Simulation summary

In experiments on CaTe (Fm-3m), the electron affinity is 3.53 eV (temperature dependence of conductivity and thermionic emission). Within PBE+D3(BJ), a (110)-oriented surface of rock-salt calcium telluride (11.1 Å thick film) is found to have an E_vac − E_CBM of 2.98 eV.
The neutral point defect Vac(Mo) (site 3 of 3) in monoclinic Mo₃NbAs₄ (space group Pm) (32-atom supercell, -1% in-plane biaxial strain, (001)-oriented in the ordered crystal's frame) was studied in r²SCAN+rVV10, where its DOS near EF (about ±0.4 eV) equals 0.501 states/eV per atom.
tetragonal NiTc (space group P4/mmm) was studied in r²SCAN (remark: doubtful: the cell and its end members may not have kept one structure), where its enthalpy of mixing ΔH_mix with respect to pure Fm3̄m technetium and Fm3̄m nickel equals 17.46 meV atom⁻¹.
A sheet of GeH (space group P-3m1) (2 layers) was studied in r²SCAN+rVV10, where its computed electronic band gap equals 1.46 eV.
Within r²SCAN0, Li2TaNbO6 (space group R3) (remark: doubtful: it includes the strain energy of another functional's geometry) is found to have an alloy formation enthalpy from the R3c parent compounds LiNbO₃ and LiTaO₃ of 2.028 meV atom⁻¹.
Within r²SCAN+D3(BJ), trigonal MoTiS₂Se₂ (space group P3m1) is found to have a DOS near EF (about ±0.4 eV) of 0.264 states/eV per atom.
Within GGA-PBEsol, the neutral point defect Oᵢ in fluorite calcium fluoride (calculated in a cell of 48 atoms) is found to have a cell spin magnetic moment of 2 μ_B and a maximum site-projected spin moment of 1.438 μ_B.
Within LDA (VWN)+U, a nanosheet of CdCl2-type manganese(II) chloride (1L nanosheet) (remark: not the ground state) is found to have a maximum site-projected spin moment of 4.571 μ_B.
A (100)-oriented surface of monoclinic TaAsP (space group C2/m) (15.9 Å thick film) was studied in r²SCAN, where its E_vac − EF equals 4.84 eV.
A (112̄0)-oriented surface of rhombohedral GaInSbAs (space group R3m) (8.6 Å thick film) was studied in DFT-LDA (remark: doubtful: it includes the strain energy of another functional's geometry), where its surface formation energy equals 0.63 J/m^2.
Within HSE06@PBE, a (001)-oriented surface of cotunnite hafnium oxide (13.0 Å thick film) is found to have a VBM depth below vacuum of 8.89 eV.
Within PET-OMat-S (machine-learned potential), a (110)-oriented surface of tetragonal Pt₃Ir (space group P4/mmm) (7.9 Å thick film) is found to have a surface formation energy of 2.05 J/m^2.
A (010)-oriented surface of monoclinic ScTaO₄ (scandium tantalate) (space group C2/c) (5.4 Å thick film) was studied in r²SCAN, where its E_vac − E_CBM equals 2.51 eV.
rhombohedral ZnK₄P₂ (space group R3̄m) was studied in HSE, where its computed largest gap near EF equals 1.759 eV and its computed gap between the highest occupied and lowest unoccupied levels equals 1.759 eV.
The neutral point defect Vac(B) in trigonal Ga₂BAs₃ (space group P3m1) (24-atom supercell, elemental reference states) was studied in r²SCAN (remark: doubtful), where its ΔEf equals 0.79 eV.
Within GGA-PBEsol, monoclinic SrBaF₂I₂ (space group P2₁/m) is found to have a heat of formation of -2.91 eV per atom.
monoclinic InAl₂B₃SbAs₅ (space group Cm) was studied in WC, where its directionally averaged hole effective mass (harmonic mean) equals 0.200 m0.
Within PBEsol+SOC, a nanosheet of MoTaTe₃Se (remark: doubtful: it includes the strain energy of another functional's geometry) is found to have a heat of formation of -0.36 eV per atom.
The point defect Pb(Ga) (3-fold site) in monoclinic Al₂Ga₂N₃As (space group Cm) (x_Pb = 12.5%) was studied in DFT-LDA, where its length of lattice vector a equals 12.46 angstrom, its lattice parameter b equals 3.291 angstrom, its c-axis lattice parameter equals 5.798 angstrom, its ⟨d⟩ from the doped site to its 3 NNs equals 2.349 angstrom and its ΔV_atom/V_atom equals 2.589 %.
Experiment gives AlN (P63mc) a band gap of 6.2 eV (2H, direct). AlN (aluminum nitride) was studied in GGA-PBE, where its computed electronic band gap equals 4.14 eV.
The point defect W(Nb) in tetragonal NbTaK₂O₆ (space group P4/mmm) (substitution level 1/4) was studied in r²SCAN+D3(BJ)-ATM (remark: doubtful), where its cell spin magnetic moment equals 0.260 μ_B and its maximum site-projected spin moment equals 0.039 μ_B.
The (10-10) surface of CoNi2Si6 (space group P-3m1) (9.9 Å film) was studied in GGA-PBE, where its surface formation energy equals 1.51 J/m^2.
Within PBE+D3(BJ), a sheet of WMoS2Te2 (space group Cm) (1 layer) is found to have an energy of cleavage of 0.69 J/m^2.
SnSiO4 (space group Pmmm) was studied in GGA-PBEsol, where its incompressibility equals 228 GPa.